MnFe2PtPd2 (No. 12); PBEsol+SOC; total magnetic moment per atom: 1.74 Bohr magnetons per atom
Y4SeS2 (No. 166); r²SCAN+rVV10; bulk modulus B0: 79 GPa
Pt3Al5 (No. 12); EAM (force field) (remark: doubtful: it relaxed to a cell whose proportions differ from the given one's by over 8%); lowest zone-center optical phonon frequency (negative if imaginary): 59.19 cm-1
Nb4W5 (No. 139), +2.4% [110] uniaxial strain; r²SCAN; volume per atom: 16.8 A^3/atom
RuCu5Pd3 (No. 44); GGA-PBEsol; volume per atom: 12.8 A^3/atom
C3HClTe3 (No. 14); LDA; directionally averaged hole effective mass (harmonic mean): 1.248 m0
NaLiZnTe2 (No. 119); PET-OMAD-S (machine-learned potential); volume per atom: 25.7 A^3/atom
Zr3Sc3Rh4In6 (Amm2); GGA-PBEsol; density of states N(E) averaged over approximately EF ± 0.4 eV: 0.589 states/eV per atom
Ca3SeO6 (No. 148); HSE06+BSE; Eb^exc of the direct-exciton ground state: 1.656 eV; refractive index n at 589 nm with electron-hole interaction: 1.934
WTiMo2O8 (No. 8); GGA-PBEsol; density of states N(E) averaged over approximately EF ± 0.4 eV: 0.354 states/eV per atom
RuOCl2 (No. 71), at a pressure of 4 GPa; vdW-DF2; calculated energy gap: 0.00 eV
PF3 (No. 40), -1.5% biaxial strain parallel to (100); r²SCAN+D3(BJ); average electron effective mass: 2.00 m0
AgHg2GaS4 (I-42m); LDA; bulk modulus B0: 74 GPa
V3CP (Cmcm); LDA; density of states N(E) averaged over approximately EF ± 0.2 eV: 0.750 states/eV per atom
InGeP (No. 186), -3% biaxial strain parallel to (11-20); GGA-PBEsol; out-of-plane strain normal to (11-20): 3.815 %
Cd5OTe4 (No. 119), at a pressure of 1 GPa; r²SCAN; average electron effective mass: 0.08 m0
Si2H2Cl4 (No. 14); HSE; calculated minimum direct band gap: 5.784 eV
IrCoAl2 (No. 123), +3% biaxial strain parallel to (001); HSE; density of states N(E) averaged over approximately EF ± 0.2 eV: 0.193 states/eV per atom; spin polarization near EF: 1.76 %; maximum site-projected spin moment: 1.081 μ_B
4H-GeC, -3% [0001] uniaxial strain; r²SCAN (remark: without LO-TO splitting); highest Γ-point phonon frequency: 829 cm-1
Fe2CoMn3 (No. 10), at a pressure of 8 GPa; HSE12s; calculated energy gap: 0.00 eV
MnNi3Te2Se2 (No. 35); r²SCAN; ΔEf: -0.23 eV per atom
Ga2B3NSb4 (R3m); HSE; density of states N(E) averaged over approximately EF ± 0.2 eV: 0.223 states/eV per atom
Ti2O3 (No. 206); LDA; total magnetic moment per atom: 0.23 Bohr magnetons per atom
Pd3Cu7 (No. 12), +1.2% [001] uniaxial strain; MACE-MPA-0 (machine-learned potential); strain-induced change in total energy: 0.845 meV/atom; uniaxial tensile stress (negative in compression): 1.673 GPa
In2Te3 (Imm2); PET-MAD-S 1.6 (machine-learned potential) (remark: doubtful: it includes the strain energy of another functional's geometry); total energy with respect to the F-43m structure: -39.91 meV/atom
Co2PtNi3 (No. 166); LDA (VWN); density of states N(E) averaged over approximately EF ± 0.4 eV: 1.295 states/eV per atom; spin polarization near EF: -56.22 %; maximum site-projected spin moment: 1.809 μ_B
VPt3Se6Te2 (P3m1), +1% uniaxial strain along [11-20]; HSE06+D3(BJ); calculated energy gap: 0.00 eV
CsCdAlP2 (No. 12); PET-MAD-S 1.6 (machine-learned potential); isotropic shear modulus μ (Hill approximation): 12.91 GPa; VRH Young's modulus: 34.04 GPa; VRH Poisson's ratio: 0.318; longitudinal wave speed cL in a polycrystal: 3.507 km s⁻¹; S-wave velocity of the polycrystalline material: 1.811 km s⁻¹; θD from the mean sound velocity: 198.3 K
C4H10NO5Re (No. 29), at a pressure of 2 GPa; rVV10; volume per atom: 8.5 A^3/atom [experiment: C4H10NO5Re (Pca21) at ambient pressure: volume 9.40 Å³/atom (100 K, diffraction)]
FeCo2Pd (No. 156); PBEsol+SOC; total magnetic moment per atom: 1.58 Bohr magnetons per atom
CsNaOsO4 (No. 82), +1% [001] uniaxial strain; HSE; average electron effective mass: 4.46 m0
CuFe4AlTe8 (P-42m); PET-OMat-S (machine-learned potential) (remark: not the ground state); ΔEf: 0.09 eV per atom